Crystal	Space group	System	Functional	Remark	Result	measured
HfZrSe₄	-	2D form	PBEsol	doubtful	conduction-band effective mass 0.28 m_0	-
OsRuB₄	Pmm2	-1% biaxial strain parallel to (001)	r2SCAN	-	DOS near E_F (about ±0.2 eV) 0.190 states/eV per atom; strain energy 3.971 meV per atom; ⟨σ_∥⟩ (tension positive) -7.101 GPa	-
BaAl₄	I4/mmm	at p = 4 GPa	PET-OMat-S (machine-learned potential)	-	mean atomic volume 22.2 Å³ per atom	-
TiTaCN	R3m	-	r2SCAN	-	mean atomic volume 10.4 Å³ per atom	-
rock-salt indium monoarsenide	Fm3̄m	-	GFN1-xTB (tight binding)	-	c11 296.6 GPa; c12 -8.13 GPa; c44 -6.23 GPa	-
Zr₄CoIr₃Sb₄	P4̄3m	lattice fixed to that of Ti₄CoIr₃Sb₄	PBEsol	-	nearest-neighbor distance averaged over all atoms 2.577 Å; average nearest-neighbor distance at the 10-coordinate Zr site 2.858 Å	-
SnSi₃Ge₄	P4̄3m	-	LDA	-	E_form 0.05 eV atom⁻¹	-
ZrSiC₂	P6₃mc	-	PBE	-	reciprocal of the direction-averaged inverse hole effective mass 1.004 m_0	-
GaAl2As3	P3m1	-	PBEsol	-	mean atomic volume 22.9 Å³ per atom	-
In₃Ga₂AlN₆	P3m1	-	PET-OMat-S (machine-learned potential)	-	mean atomic volume 13.7 Å³ per atom	-
MgCdCl₄	-	2D form	PET-OMAD-S (machine-learned potential)	-	min. optical phonon freq. at Γ (imag. as negative) 67.94 1/cm	-
CaPd₂As₂	I4/mmm	+3% biaxial strain parallel to (001)	PBEsol	-	mean atomic volume 19.1 Å³ per atom	-
Li₂VTe₂	P4̄m2	-	PET-OMat-S (machine-learned potential)	-	E_form -0.57 eV atom⁻¹	-
cubic SrZrO3	Pm-3m	-	PBEsol	-	mean atomic volume 14.1 Å³ per atom	SrZrO3 (Pnma): volume = 13.79 Å³/atom (diffraction)
InGaP2	P3m1	-3% biaxial strain in the (0001) plane	PBEsol	-	strain perpendicular to the (0001) plane 1.482 %	-
CSiO₄	Imm2	-	PBEsol	-	conduction-band effective mass 0.69 m_0	-
Y₃Co₂Ni₇	R3̄m	-	PBE	-	net magnetic moment μ 0.32 μB per atom	-
h-boron nitride	P6₃/mmc	-	GW (G0W0 from LDA)	-	calculated lowest direct band-gap energy E_dir 4.960 eV	BN (hexagonal (h-BN), P63/mmc): smallest direct gap = 6.45 eV (film, doped, 300 K, photocurrent excitation spectroscopy)
CdGeNP	P3m1	-	PET-OMat-S (machine-learned potential)	-	bulk modulus K 75 GPa	-
WCrO₆	P2₁/m	+2% biaxial strain parallel to (001)	rev-vdW-DF2	-	mean atomic volume 12.3 Å³ per atom	-
petedunnite (CaZnSi2O6)	C2/c	+2.25% shear strain between [100] and [010]	PBE0@PBE	-	calculated lowest direct band-gap energy E_dir 7.263 eV	-
MnCo3Ni	R3m	-	MEAM (force field)	-	min. optical phonon freq. at Γ (imag. as negative) 83.85 1/cm	-
AuCu3-type lanthanum tristannide	-	uniaxially strained by +2.25% along [001], zero transverse strain	PBEsol	-	calculated band gap 0.00 eV	unstrained LaSn3 (Pm-3m): band gap = 0 eV (a metal, no gap)
PbSi₅	C2/m	+1% biaxial strain parallel to (010)	PET-OMat-S (machine-learned potential)	-	mean atomic volume 23.6 Å³ per atom	-
InGa5N2As4	Pm	-	PET-OMAD-S (machine-learned potential)	-	elastic Debye temperature θ_D 341.5 K	-
TiMo	R3̄m	-	r2SCAN	-	ρ 7.373 g/cm³; nearest-neighbor distance averaged over all atoms 2.683 Å; unit-cell edge length a 3.034 Å; lattice constant c 12.19 Å; minimum nearest-neighbour distance for Mo 2.683 Å	-
Re₂MoO₉	I4/mmm	I4/mmm-ordered, unlike-pair fraction 56%	r2SCAN	doubtful: it includes the strain energy of another functional's geometry	relative energy vs. P4/mmm ordering -5.462 meV per atom	-
disodium selenide (Na₂Se)	P6₃/mmc	-	r2SCAN	-	mean atomic volume 22.6 Å³ per atom	Na2Se (Fm-3m): volume = 26.31 Å³/atom (diffraction)
ZrNbN2	P-6	-	SevenNet-l3i5 (machine-learned potential)	-	min. optical phonon freq. at Γ (imag. as negative) 136.3 1/cm	-
MgCdZn₄O₆	P3m1	-	PBE	-	E_form -1.55 eV atom⁻¹	-
CdSn₃O₄	P3m1	-	AM05	-	reciprocal of the direction-averaged inverse hole effective mass 4.088 m_0	-
MgZnAsF	P3m1	-	PBEsol	-	reciprocal of the direction-averaged inverse hole effective mass 0.688 m_0	-